## LaTbFeO4 [#36]
PBE+U results
volume: 13.9 Å³ per atom

## CuCo2S4 [Fd-3m], +1.6% biaxial strain in the (001) plane
PET-OMat-S (machine-learned potential) results
volume: 15.4 Å³ per atom
observed: unstrained CuCo2S4 (Fd-3m): volume 15.14 Å³/atom (diffraction)

## hcp palladium
DFT-PBE results
volume: 15.4 Å³ per atom
observed: Pd (Fm-3m): volume 14.75 Å³/atom (diffraction)

## TiSnAs2Te2 [#44]
DFT-PBE results
volume: 24.0 Å³ per atom

## WRuO4 [Cmmm], -2% biaxial strain in the (010) plane
DFT-PBE results
volume: 10.8 Å³ per atom

## Al6P5As [#156], at 1 GPa
DFT-PBEsol results
volume: 20.6 Å³ per atom

## rock-salt chromium mononitride [#225]
DFT-PBE results
remark: not the ground state
volume: 8.9 Å³ per atom
observed: volume 8.92 Å³/atom (diffraction)

## InAlSb2 [#115]
DFT-PBE results
volume: 32.9 Å³ per atom

## M'-yttrium orthotantalate, (100)-plane biaxial strain: +1.5%
DFT (LDA) results
volume: 12.0 Å³ per atom
observed: unstrained YTaO4 (P2/c): volume 12.25 Å³/atom (diffraction)

## CuCrTe2 [#115], +2% strain applied along the [100] axis
SevenNet-0 (machine-learned potential) results
volume: 28.1 Å³ per atom

## Zr4Ti2NbMoSi8 [#8]
PET-OMat-S (machine-learned potential) results
volume: 16.3 Å³ per atom

## Ca2NCl [R-3m], -3% uniaxial strain along [0001]
PET-OMAD-S (machine-learned potential) results
volume: 18.1 Å³ per atom

## MnP-type platinum monogermanide, (001)-plane biaxial strain: +0.8%
DFT-r2SCAN results
volume: 16.5 Å³ per atom
observed: unstrained PtGe (Pnma): volume 16.14 Å³/atom (diffraction)

## TaHf2NbGe4 [#47]
DFT-PBEsol results
volume: 17.3 Å³ per atom

## Ga2AlN3 [Immm]
DFT-r2SCAN results
volume: 9.0 Å³ per atom

## Co2RuSi [Fm-3m]
DFT (LDA) results
volume: 11.2 Å³ per atom

## CdI2-type hafnium disulphide
PBE+D3(BJ) results
remark: doubtful
volume: 21.5 Å³ per atom

## Ti3SnO8 [#71]
MACE-MPA-0 (machine-learned potential) results
volume: 11.2 Å³ per atom

## Ga5AlN3Sb3 [#6], (010)-plane biaxial strain: +1%
MACE-MPA-0 (machine-learned potential) results
volume: 23.1 Å³ per atom

## BaSr2Ti3O9 [#164], (0001)-plane biaxial strain: +1.5%
DFT-r2SCAN results
volume: 12.5 Å³ per atom

## SrTaP2Cl [#46], (001)-plane biaxial strain: +3.6%
DFT-PBEsol results
volume: 23.2 Å³ per atom

## AlB3N4 [#44], at 3 GPa
PET-OMAD-S+D3(BJ) (machine-learned potential) results
volume: 8.9 Å³ per atom

## FeSi-type cobalt monosilicide
GFN1-xTB (tight binding) results
volume: 11.5 Å³ per atom

## ZrTi2N3 [I4/mmm], +1% biaxial strain in the (001) plane
DFT-PBE results
volume: 10.7 Å³ per atom